DFT results

PBEsol predicts that cubic Mn in No. 225 has a D_calc of 8.816 g/cc, an average nearest-neighbour interatomic distance of 2.446 angstrom, a lattice constant a of 3.459 angstrom and an average Mn-site bond length (12 nearest neighbors) of 2.446 angstrom. Measurements on Mn (body-centred cubic) find a density of 7.43 g/cm³.

r2SCAN predicts that In3Au2AlSb6 in C222 has an electronic density of states near the Fermi level (within about 0.4 eV) of 0.454 states/eV per atom.

r2SCAN gives orthorhombic LiMnO4P in No. 62 a maximum atom-resolved spin moment of 4.580 μ_B. In experiments on it, the ordered moment is 4.29 μB (olivine, for Mn).

LDA gives a sheet of ReSSe a vacuum work function of 4.73 eV.

SCAN gives Sn2GeSiSe8 in Cmm2 (remark: doubtful: it includes the strain energy of another functional's geometry) a ΔEf of -0.05 eV atom⁻¹.

GFN1-xTB (tight binding) predicts that trigonal C6PbSi5 in No. 156 has a harmonic mean of the directional hole effective masses of 1.546 m0, an arithmetic mean of the Voigt and Reuss shear moduli of 116.4 GPa, a Young's modulus (Voigt–Reuss–Hill average) of 288.4 GPa, a second-order elastic constant C11 of 355.9 GPa and a second-order elastic constant C12 of 112.6 GPa.

PBE predicts that orthorhombic ordered Sn0.25Si0.75 in No. 42 has an incompressibility of 64 GPa.

PBE gives monoclinic Al3GaN6Sc2 in No. 8 (-1% isotropic strain within the (100) plane) a computed Eg^dir of 1.423 eV.

r2SCAN gives GeSi3 in C2/m (at 4 GPa) a computed VBM–CBM gap of 0.66 eV.

r2SCAN predicts that monoclinic ordered ZnS0.6Se0.4 in No. 8 (uniaxial [001] strain of +3%, laterally clamped) has an average electron effective mass of 0.16 m0.

SevenNet-l3i5 (machine-learned potential) gives rhombohedral Ba2LaO6Ta in No. 148 (remark: doubtful: the cell is unstable against strain in DFT) a second-order elastic constant C11 of 51.64 GPa, a second-order elastic constant C12 of 236.7 GPa, a second-order elastic constant C13 of 84.86 GPa, a second-order elastic constant C33 of 166.4 GPa and a second-order elastic constant C44 of -110.8 GPa.

GFN1-xTB (tight binding) gives tetragonal CGe4Si5 in No. 119 ((001) biaxial strain, ε∥ = +2%, ε⊥ = 0) a strain energy per atom of 10.31 meV atom⁻¹ and a mean in-plane stress (negative in compression) of 3.967 GPa.

PBEsol gives rhombohedral BInN2 in No. 160 (remark: doubtful) a static dielectric constant of 31.8.

r²SCAN+D3(BJ)-ATM predicts that rhombohedral CN4Nb4Ti in No. 160 (at a pressure of 7.5 GPa) has a volume of 10.3 Å³/atom.

PBEsol predicts that orthorhombic PbSi3 in No. 42 has a computed VBM–CBM gap of 0.00 eV.

r2SCAN predicts that rhombohedral Ba3HgMnO6 in No. 167 has a computed band gap on the k-point mesh, which may exceed the true gap (0 if below 0.1 eV) of 2.07 eV.

PBE predicts that tetragonal FeLi2NiO4 in No. 119 has a volume of 8.5 Å³/atom.

PBE predicts that monoclinic GeLi2S3 in No. 9 (remark: doubtful) has a harmonic mean of the directional hole effective masses of 0.833 m0.

PET-OMAD-S (machine-learned potential) gives Hf2Zr3C5 in R-3m (-1% uniaxial strain along [1-100]) a strain energy per atom of 1.311 meV atom⁻¹ and a longitudinal stress in uniaxial tension (+) or compression (−) of -3.345 GPa.

PET-OMat-S (machine-learned potential) gives Ge3Si13 in Pm a volume of 20.9 Å³/atom.

MACE-MPA-0 (machine-learned potential) gives tetragonal Al2RhRu in No. 123 a lowest q = 0 optical phonon frequency ν_opt (minus sign if imaginary) of 151.6 cm⁻¹.

MACE-MPA-0 (machine-learned potential) gives orthorhombic ordered AlSb0.5P0.5 in No. 46 an energy relative to the R3m ordering of -2.077 meV atom⁻¹.

PBE+D3 predicts that a 2D slab of Cd2ClP (uniaxially strained in-plane by +0.8%, normal to a shortest lattice vector) (remark: doubtful) has an IP of 4.48 eV.

r2SCAN predicts that tetragonal CuGa5Se8 in No. 111 (remark: doubtful: it includes the strain energy of another functional's geometry) has a ΔEf of -0.66 eV atom⁻¹.